DFT results

1. technetium palladium oxide TcPdO$_4$ in P2$_1$/c: DFT (PBEsol) V/N 10.9 Å^3/atom
2. Ti$_2$Ni$_4$ZnAl intermetallic in P$\bar{3}$m1, -2.4% [1$\bar{1}$00] uniaxial strain: PET-OMat-S (machine-learned potential) V/N 13.2 Å^3/atom
3. TaV5Nb in P-1: PET-OMat-S (machine-learned potential) V/N 15.0 Å^3/atom
4. strontium molybdenum sulfide SrMoS$_3$ in Pm$\bar{3}$m, at a pressure of 3 GPa: MACE-MPA-0 (machine-learned potential) V/N 21.1 Å^3/atom
5. Zn$_2$ScPd$_3$ intermetallic in P4/mmm: DFT (PBEsol) V/N 14.9 Å^3/atom
6. niobium dioxide in I4$_1$/amd: r2SCAN+SOC V/N 11.8 Å^3/atom [expt.: NbO2 (I41/a): volume = 11.68 Å³/atom (diffraction)]
7. carbon dioxide-III, at a pressure of 1 GPa: r2SCAN+D4 V/N 12.7 Å^3/atom [expt.: CO2 (Pa-3) at ambient pressure: volume = 14.82 Å³/atom (150 K, diffraction)]
8. Sn$_3$Se$_2$Te in P$\bar{3}$m1, initially P3m1: rev-vdW-DF2 V/N 28.9 Å^3/atom
9. LaPb in Pm-3m: r2SCAN+rVV10 V/N 32.1 Å^3/atom
10. Ni$_7$Ag intermetallic in Fm$\bar{3}$m: HSE06 hybrid DFT (remark: doubtful) V/N 12.2 Å^3/atom
11. Sr3Ag2Zn2P4 in P-3m1, +2.4% biaxial strain in the (10-10) plane: PET-OMat-S (machine-learned potential) V/N 23.5 Å^3/atom
12. lutetium selenide LuSe$_2$ in C2/m: r2SCAN meta-GGA V/N 26.9 Å^3/atom
13. Ga5Al3As8 in R3m, R3m order with 25% unlike pairs: HSE06 hybrid DFT V/N 22.8 Å^3/atom
14. AgIn in P6/mmm: PET-OMAD-S (machine-learned potential) V/N 22.1 Å^3/atom
15. tungsten thallium chloride WTlCl$_6$ in F$\bar{4}$3m: r2SCAN meta-GGA V/N 29.4 Å^3/atom
16. C$_{18}$H$_4$Cl$_4$As$_4$S$_4$ in P$\bar{1}$, at a pressure of 2 GPa: r2SCAN+D3(BJ)-ATM V/N 14.3 Å^3/atom
17. Zr$_4$In$_2$AlGa intermetallic in Cmmm, +1% equibiaxial strain in (001): r2SCAN+D3(BJ) V/N 20.5 Å^3/atom
18. Ce3Ni2B2N3 in I4/mmm: r2SCAN meta-GGA V/N 12.8 Å^3/atom [expt.: volume = 13.01 Å³/atom (diffraction)]
19. Sc$_3$Au$_2$Ag intermetallic in P4/mmm: MACE-MPA-0 (machine-learned potential) V/N 20.0 Å^3/atom
20. Ta$_7$Cr$_6$ intermetallic in R$\bar{3}$m: DFT (PBEsol) V/N 14.9 Å^3/atom
21. mercurous azide in P2$_1$/c, at a pressure of 2 GPa: rev-vdW-DF2 V/N 15.3 Å^3/atom
22. calcium silver tin phosphide Ca$_3$Ag$_2$Sn$_2$P$_4$ in P$\bar{3}$m1: r2SCAN+rVV10 V/N 23.5 Å^3/atom
23. ZnHgMg$_2$SeTe$_3$ in Pm: r2SCAN meta-GGA V/N 31.0 Å^3/atom
24. A15 RhCr$_3$: HISS V/N 11.9 Å^3/atom
25. Mo2C in P-31m: GAM V/N 12.2 Å^3/atom
26. Co$_4$Ni$_3$Pt intermetallic in P2/m: SevenNet-l3i5 (machine-learned potential) V/N 11.5 Å^3/atom
27. SrCdSSe in R3m: r2SCAN meta-GGA V/N 25.2 Å^3/atom
28. BNH$_5$Br in Cmc2$_1$: PET-OMAD-S+D3(BJ) (machine-learned potential) V/N 10.0 Å^3/atom
29. indium gallium sulfide In$_2$GaS in Cmcm, -1% equibiaxial strain in (010): PET-OMAD-S (machine-learned potential) V/N 21.8 Å^3/atom
30. Sn3ReS6Se2 in Pm, no. 6: rev-vdW-DF2 V/N 22.9 Å^3/atom
31. TiTaAl$_6$ intermetallic in C2/m: PET-OMat-S (machine-learned potential) V/N 15.9 Å^3/atom
32. lithium tantalum sulfide LiTaS$_3$ in Pnma, +3% equibiaxial strain in (010): PET-OMAD-S (machine-learned potential) (remark: doubtful: the cell's symmetry or starting geometry may have kept it from a lower structure) V/N 19.2 Å^3/atom